## antifluorite disodium telluride
LDA results
volume per atom: 30.0 Å³ per atom
lab value: volume 32.60 Å³/atom (diffraction)

## WTe2 (tungsten telluride) [Pmn21]
B3LYP results
remark: it relaxed far from the starting structure
lattice parameter a: 3.574 Å
b-axis length: 6.378 Å
c lattice constant: 25.727 Å
lab value: a = 3.496, b = 6.282, c = 14.073 Å (orthorhombic Td, earlier experimental lattice parameter, on the paper's own axes)

## cubic Hf3N4 [I-43d]
revPBE results
isotropic modulus of rigidity: 102 GPa
E_iso: 258 GPa
orientation-averaged Poisson's ratio: 0.267
C11: 344 GPa
C12: 105 GPa
C13: 105 GPa

## vacancy-ordered double perovskite rubidium hexabromostannate(IV)
GGA-PBE results
lattice parameter a: 11.008 Å
lab value: a = 10.6 Å (J1_1 (K2PtCl6 type), diffraction)